Simulation summary

Calculations on a nitrogen substitutional on oxygen (next to 2 Ge and 1 Ti) in orthorhombic TiGeO₄ [Cmmm, no. 65] (25% N-doped) with PBE yield a net spin moment of the cell of 1 μB and a largest spin moment on one atom of 0.586 μB.
Calculations on a neutral oxygen vacancy defect (site 6 of 6) in orthorhombic NbTi₃O₈ [Pmm2, no. 25] (vs. pure elements, 24 atoms/cell) with LDA (remark: doubtful: it includes the strain energy of another functional's geometry) yield a formation energy of 6.1 eV.
Calculations on NaLiGe2Si2N6 [Cm] with PBE yield a mean electronic relative permittivity of 4.622 and a long-wavelength refractive index (mean over directions) of 2.150.
Calculations on trigonal NbWS₃Te [P3m1, no. 156] with rev-vdW-DF2 (remark: doubtful) yield a density of states within about 0.4 eV of the Fermi level of 0.481 states/eV per atom.
With HSE06@PBE, we obtain for a neutral aluminum antisite on the gallium site in rhombohedral In₂GaAlO₆ [R3, no. 146] (40-atom host supercell) a calculated widest gap near the Fermi level of 3.435 eV and a calculated gap between filled and empty levels of 3.435 eV.
Calculations on a neutral Al-on-As antisite (site 2 of 3) in Al2AsSb [P3m1] (48-atom cell, from the pure elements) with MACE-MPA-0 (machine-learned potential) yield a formation energy of 2.2 eV.
Calculations on a neutral germanium interstitial in rhombohedral GeBiSbTe₄ [R3m, no. 160] (vs. pure elements, 28 atoms/cell) with LDA (remark: doubtful: it includes the strain energy of another functional's geometry) yield a formation energy of 1.1 eV.
With PBE, we obtain for a (10-10)-oriented slab of CrGeTe₂ (film thickness ~11 Å, plane indexed on the ordered lattice, Se replacing the outermost Te atoms) (remark: doubtful: the cell may not be fully relaxed) a net magnetic moment of 1.0 μB per atom.
With r2SCAN, we obtain for a neutral arsenic antisite on the aluminum site (site 4 of 4) in monoclinic Ga₂Al₄PAs₅ [Cm, no. 8] (vs. pure elements, 36 atoms/cell) (remark: doubtful: it includes the strain energy of another functional's geometry) a formation energy of 2.8 eV.
With r2SCAN, we obtain for Pb substituting for In in CuInSe2 [P-4m2] (1 in 8) a lattice constant a of 4.158 Å, a lattice constant c of 5.778 Å, a mean distance from the doped site to its 4 nearest neighbours of 2.826 Å and a change in volume per atom of 1.606 %.
Measurements on HgIn2S4 (Fd-3m) find a = 10.812 Å and a density of 5.79 g/cm³ (spinel, directly measured density). Calculations on HgIn2S4 [Fd-3m] with PBEsol yield a lattice constant a of 10.87 Å, a density of 5.769 g/cm³, a mean distance to the nearest neighbour of 2.561 Å and a mean distance from Hg to its 4 nearest neighbours of 2.539 Å.
With PW91, we obtain for a gallium substitutional on aluminum (site 2 of 2) in tetragonal NbNiAl₂ [I-4m2, no. 119] (1 out of 18) (remark: doubtful: it includes the strain energy of another functional's geometry) a substitution energy of 0.2 eV.
Calculations on monoclinic Mg₃Zn₂O₅ [C2/m, no. 12] with rigid-ion Morse (force field) yield a shear modulus (Hill average) of 105.3 GPa and a Young's modulus (Hill average) of 263.5 GPa.
Calculations on the zinc-blende SiGe(110) surface (5.9 Å slab, dangling bonds saturated with H) with HSE06 yield an electron affinity of 2.9 eV.
Calculations on the (001) surface of W2Re [Fmmm] (19.9 Å film) with PBE (remark: doubtful: it includes the strain energy of another functional's geometry) yield a surface energy of 3.3 J/m².
Measurements on WTe2 (Pmn21) find a formation enthalpy of -38 kJ/mol (single crystal, 298.15 K, fluorine combustion calorimetry). Calculations on 2H-WTe₂ with PET-OMat-S (machine-learned potential) (remark: doubtful: it includes the strain energy of another functional's geometry) yield a formation energy of -0.1 eV per atom.
With r2SCAN, we obtain for the (001) surface of rock-salt PbSe [Fm-3m] (12.5 Å film) a surface energy of 0.2 J/m².
Calculations on the beta-Ag₂Te(010) surface (4.4 Å thick layer) with LDA yield an electron affinity of 4.2 eV.
Calculations on a sheet of Sb2S3 with PBE+D3 yield an ionization potential of 6.3 eV.
When bulk K2SiF6 (Fm-3m) is measured, the optical gap is 9.6 eV (powder, 7.3 K, exciton peak in synchrotron VUV luminescence excitation spectrum). Calculations on the (110) surface of cubic K2SiF6 [Fm-3m] (11.4 Å film) with r2SCAN+D4 yield a calculated band gap of 8.0 eV.
Calculations on the tetragonal TiNbO₄(100) surface [P-42₁m, no. 113] (7.0 Å thick layer) with LDA (remark: doubtful) yield a density of states within about 0.2 eV of the Fermi level of 0.230 states/eV per atom.
Calculations on the (110) surface of MgCuSn [F-43m] (4.4 Å film) with PBE yield a work function of 4.1 eV.
Calculations on a neutral hafnium vacancy defect in tetragonal Hf₂TiN₃ [I4/mmm, no. 139] (30-atom host supercell) with PW91 yield a density of states within about 0.4 eV of the Fermi level of 0.286 states/eV per atom.
Calculations on N substituting for O in rutile GeO2 [P42/mnm] (1 in 16) with PBEsol yield a net spin moment of the cell of 0.999 μB and a largest spin moment on one atom of 0.555 μB.
With PW91, we obtain for a neutral oxygen vacancy defect (site 4 of 4) in rhombohedral MgZn₅O₆ [R3, no. 146] (vs. pure elements, 24 atoms/cell) (remark: doubtful: it includes the strain energy of another functional's geometry) a formation energy of 4.2 eV.
In experiments on SnSSe (alloy, P-3m1), the band gap is 1.59 eV (nanostructure, diffuse reflectance). Calculations on a 2D sheet of monoclinic SnSSe [C2/m, no. 12] (1 ML) with PBE+D3 yield a calculated band gap of 0.8 eV.
Calculations on orthorhombic RuCo₂NiSi₈ [Cmmm, no. 65] with optB88-vdW yield a density of states within about 0.4 eV of the Fermi level of 0.336 states/eV per atom.
With PET-OMAD-S (machine-learned potential), we obtain for the beta-WP₂(010) surface (11.1 Å thick layer) a surface energy of 1.4 J/m².
Calculations on a bromine substitutional on sulfur (site 1 of 4) in monoclinic Hf₃ZrS₈ [C2/m, no. 12] (6.25% Br-doped) with PBE+D3(BJ) (remark: doubtful) yield a net spin moment of the cell of 0.275 μB and a largest spin moment on one atom of 0.038 μB.
With HSE06, we obtain for the monoclinic SnGeO₄(001) surface [P2₁/c, no. 14] (4.9 Å thick layer) an ionization potential of 8.5 eV.
With HSE06@PBE, we obtain for the orthorhombic GaAl₂As₃(010) surface [Imm2, no. 44] (12.1 Å thick layer) a calculated band gap of 1.6 eV.
With PBEsol, we obtain for monoclinic Be₁₂Ti [C2/m, no. 12] a lattice constant a of 8.418 Å, a lattice constant b of 7.315 Å and a lattice constant c of 4.165 Å.